formula, space group, case, theory, remark, volume per atom [Å^3/atom], experimental value
ordered CdS0.75Se0.25, "I4/mmm, tetragonal", -, mBEEF, -, 21.3, -
Mg3Pt2Au, P4/mmm, +1.5% biaxial strain in the (110) plane, r2SCAN-L, -, 16.5, -
V2MoIr, "P4/mmm, tetragonal", -, r²SCAN, -, 13.9, -
ordered Ga0.4Al0.6P, "I-4m2, tetragonal", -, LDA, -, 20.0, -
Pb3Ge5, Pmm2, -, SevenNet-l3i5 (machine-learned potential), -, 30.4, -
V4WFe, "Cmmm, orthorhombic", -, PET-OMat-S (machine-learned potential), -, 13.3, -
Ti4AuAg, Cmmm, -, OFR2, -, 16.7, -
ordered Ba0.25Sr0.75HP, "Imm2, orthorhombic", -, GGA-PBEsol, -, 22.2, -
Sr2Ru, "Fm-3m, cubic", -, HSE, -, 31.3, -
ordered HfGeSe0.5S0.5, "P4mm, tetragonal", -, rev-vdW-DF2, -, 18.4, -
ScNaTe2, P-3m1, -, vdW-DF2, -, 31.3, -
ordered Y3Al0.5Ga0.5N, "Fm-3m, cubic", -, MS-B86bl, -, 21.7, -
ordered Ga0.5Al1.5BSb3, "P3m1, trigonal", -, r2SCAN+D3(BJ), -, 25.1, -
Mg3GeO, "Imma, orthorhombic", -, LDA, -, 14.8, -
aluminum antimonide, "P4_2/mnm, tetragonal", -, LDA, -, 30.3, AlSb (F-43m): volume 28.86 Å³/atom (diffraction)
Ag3NiIn2, "Pm, monoclinic", -, HSE, doubtful: it relaxed to a cell whose proportions differ from the given one's by over 8%, 17.7, -
LaCdZnAl2, "I-4m2, tetragonal", -, HSE, -, 21.8, -
Ti3Cu4, "I4/mmm, tetragonal", -, HISS, -, 13.8, volume 13.86 Å³/atom (diffraction)
CdHg3Tl4Cl4, I-42m, -, HSE, -, 31.8, -
barium nickelate, "P6_3mc, hexagonal", -, MACE-MPA-0 (machine-learned potential), -, 13.7, volume 13.20 Å³/atom (diffraction)
Pd2Au2Al, "I4/mmm, tetragonal", -, PET-OMAD-S (machine-learned potential), -, 15.2, -
Pb4GeSn3, Amm2, -0.8% biaxial strain in the (010) plane, r²SCAN, -, 36.5, -
Rb2Na2ZrS3Se, "P1, triclinic", -, LDA, -, 32.0, -
ordered Ge0.6Sn0.4S0.6Se0.4, "R3m, rhombohedral", at 2 gigapascals, revPBE0, doubtful: it relaxed to a cell whose proportions differ from the given one's by over 8%, 23.3, -
ordered Sn0.5Ge0.5, "R-3m, rhombohedral", under biaxial strain of -1% in the (0001) plane, r²SCAN, -, 28.7, -
MgHfIrAl, "F-43m, cubic", -, HSE, -, 16.2, -
YMgRh2Ge2, "P-3m1, trigonal", -, AM05, -, 17.0, -
LiRuF6, "R-3, rhombohedral", -, r²SCAN, -, 12.3, -
Sr2PtPd3, "R-3m, rhombohedral", under biaxial strain of -1.6% in the (10-10) plane, PET-MAD-S 1.6 (machine-learned potential), -, 19.8, -
LaPdSn2Si, "I4mm, tetragonal", -, GGA-PBEsol, -, 22.4, -
CaP2, "P2_1/m, monoclinic", -, MACE-MPA-0 (machine-learned potential), -, 20.6, -
AsP3O4F4, "P1, triclinic", -, r2SCAN+D3(BJ)-ATM, -, 16.0, -